LaIrCu [#74] | MACE-MPA-0 (machine-learned potential) | formation energy -0.48 eV/atom
Na₄RaP₂ [#166] | PBEsol+SOC | hole mass (harmonic mean over directions) 0.280 m_e
aluminum diboride [#191], +1% [0001] uniaxial strain, lateral dimensions fixed | r²SCAN (remark: without LO-TO splitting) | highest zone-center phonon 1003 cm-1 [experiment: unstrained AlB2 (hexagonal AlB2-type, P6/mmm): highest zone-centre phonon 980 cm⁻¹ (Raman scattering)]
WRu2Pt [P4/mmm] | WC | formation energy -0.17 eV/atom
NaBaSrO₆I [#146] | r²SCAN | formation energy -1.81 eV/atom
YNi4Sn [Cmmm], on the lattice of YNi4Ge | HSE06 | calculated band gap 0.00 eV
InAlPAs [Pmm2], -3.6% biaxial strain in the (010) plane | GLLB-SC | calculated band gap 1.61 eV
CaCu2InS4 [I-42m] | BEEF-vdW | formation energy -0.79 eV/atom
NiRhF₆ [#148], (0001) plane strained biaxially by -2.4% | sX-LDA | magnetic moment 0.38 μB/atom
HgZn₂Te₃ [#156], +3.6% [11̄00]/[112̄0] shear strain | HSE06 (remark: without LO-TO splitting) | highest zone-center phonon 184 cm-1
Cs₂HgF₅ [#123] | PET-MAD-S 1.6 (machine-learned potential) | formation energy -2.21 eV/atom
NiAs-type titanium monosulfide | r²SCAN | resistivity at 300 K 51.9 μΩ cm